First-principles data

## LiSbBr4 (R-3m)
rVV10 results
volume: 27.7 Å³ per atom

## barium fluoride (Fm-3m), using the SrF2 cell parameters
PW91 results
mean electronic relative permittivity: 2.526
long-wavelength refractive index (mean over directions): 1.589
birefringence (extraordinary less ordinary index): 0.000
measured: unstrained BaF2 (CaF2 structure, Fm-3m): refractive index 1.474 (at 589 nm); unstrained BaF2 (fluorite, Fm-3m): electronic permittivity 2.17 (298 K)

## Ge2Si (Imm2), at 2 GPa
DFT-PBE results
volume: 22.1 Å³ per atom

## indium gallium aluminum oxide InGaAl2O6 (R3)
DFT (LDA) results
volume: 9.6 Å³ per atom

## Ga5P4As (R3m)
DFT-PBEsol results
bulk modulus: 82 GPa

## indium gallium aluminum nitride InGaAlN3 (P3m1)
PBE+D3 results
energy of formation: -0.56 eV per atom

## Mn3Ir intermetallic (P6_3/mmc)
DFT-r2SCAN results
density of states within about 0.2 eV of the Fermi level: 1.054 states/eV per atom

## In3Ga2AlSb6 (Cm), +1.5% biaxial strain in the (001) plane
MACE-MPA-0+D3(BJ) (machine-learned potential) results
energy relative to the unstrained cell: 4.348 meV/atom
mean in-plane stress, positive in tension: 1.438 GPa

## yttrium gallium nitride YGa4N5 (Immm)
DFT-PBE results
volume: 10.9 Å³ per atom

## bismuth scandium gallium nitride BiSc2Ga3N6 (P3m1)
DFT-PBE results
calculated smallest direct gap: 1.639 eV

## PdCoNi (P-6m2)
MACE-MPA-0 (machine-learned potential) results
bulk modulus: 171 GPa

## L10 FeNi (P4/mmm)
DFT-PBEsol results
density of states within about 0.2 eV of the Fermi level: 0.636 states/eV per atom
mean Fermi velocity: 4.566 10⁵ m/s
spin polarisation near the Fermi level: -31.91 %
largest spin moment on one atom: 2.535 μB
measured: FeNi (alloy, Fm-3m): ordered moment 2.6 μB (for Fe, neutron diffuse scattering)

## molybdenum ditelluride, two-dimensional crystal, isotropic in-plane strain of -3%
BLYP results
density of states within about 0.2 eV of the Fermi level: 0.210 states/eV per atom
energy relative to the unstrained cell: 24.01 meV/atom
mean in-plane stress, positive in tension: -3.414 N/m

## α-sodium metaaluminate, uniaxial strain ε = +0.5% along [1-100]
DFT-PBEsol results
energy relative to the unstrained cell: 0.225 meV/atom
uniaxial stress, positive in tension: 1.484 GPa

## lead iron niobium oxide Pb2FeNbO6 (P4/mmm)
DFT-PBEsol results
density of states within about 0.2 eV of the Fermi level: 0.321 states/eV per atom
spin polarisation near the Fermi level: -48.98 %
largest spin moment on one atom: 2.925 μB
measured: PbFe0.5Nb0.5O3 (alloy, rhombohedral perovskite, R3): ordered moment 2.55 μB (polycrystal, for Fe, 4.2 K, neutron diffraction)

## Nb2W2Mo3 intermetallic (R3m), pressurized to 10 GPa
DFT-PBEsol results
lattice constant a: 2.975 Å
lattice constant c: 43.31 Å
density: 12.62 g/cm³
mean distance to the nearest neighbour: 2.657 Å
shortest distance from Nb to its first shell of neighbours: 2.686 Å
longest distance from Nb to its first shell of neighbours: 2.975 Å

## platinum nickel silicide PtNiSi (F-43m), -3% biaxial strain parallel to (110)
DFT-PBEsol results
density: 11.69 g/cm³
mean distance to the nearest neighbour: 2.309 Å
shortest distance from Si to its first shell of neighbours: 2.299 Å
longest distance from Si to its first shell of neighbours: 2.408 Å
strain normal to the (110) plane: 3.566 %

## M'-yttrium tantalate (P2/c), -0.75% biaxial strain parallel to (001)
DFT-HSE06 results
calculated band gap: 5.60 eV
measured: YTaO4 (P2/c): optical gap 5.1 eV (at an unstated temperature, from absorption and luminescence, on a powder)

## iron oxide Fe7O8 (R-3m), uniaxial strain ε = -1.5% along [0001]
DFT (LDA) results
density of states within about 0.4 eV of the Fermi level: 0.908 states/eV per atom
spin polarisation near the Fermi level: -7.16 %
largest spin moment on one atom: 3.387 μB

## MoPt9 intermetallic (P-6m2), using the MoRu9 cell parameters
rev-vdW-DF2 results
density of states within about 0.2 eV of the Fermi level: 1.392 states/eV per atom

## lithium titanium oxide Li8TiO6 (P6_3cm)
DFT-r2SCAN results
calculated band gap: 4.72 eV

## CSi5 (P-3m1)
GFN1-xTB (tight binding) results
remark: without LO-TO splitting
top optical phonon: 639 cm⁻¹

## Bi (Pmma), started as Pmma
DFT-PBEsol results
remark: doubtful
density of states within about 0.2 eV of the Fermi level: 0.531 states/eV per atom

## CoCu intermetallic (P-6m2)
WC results
density of states within about 0.2 eV of the Fermi level: 1.032 states/eV per atom
mean Fermi velocity: 3.141 10⁵ m/s
spin polarisation near the Fermi level: -66.56 %
largest spin moment on one atom: 1.562 μB